epsilon-Cu3Sn (Cmcm): theory against experiment

Volume. Calculations give 13.82 Å³/atom with DFT-PBEsol, 13.43 Å³/atom with HSE06+D3, 14.33 Å³/atom with PBE0, 14.6 Å³/atom with DFT-PBE, 14.03 Å³/atom with DFT-r2SCAN, 14.96 Å³/atom with revPBE, 14.26 Å³/atom with optB86b-vdW, 14.01 Å³/atom with PET-OMATPES (a learned potential that was trained on r²SCAN), at its own relaxed structure and not DFT's, 14.48 Å³/atom with PET-OMat (a learned potential that was trained on PBE), at its own relaxed structure and not DFT's, 15.98 Å³/atom with BLYP, 14.37 Å³/atom with DFT-HSE06, 13.99 Å³/atom with r²SCANh, 13.78 Å³/atom with AM05 and 14.03 Å³/atom with PET-MAD (a learned potential that was trained on r²SCAN), at its own relaxed structure and not DFT's. In the lab it is 14.29 Å³/atom (293 K, diffraction), 14.27 Å³/atom (293 K, diffraction) and 14.29 Å³/atom (293 K, diffraction).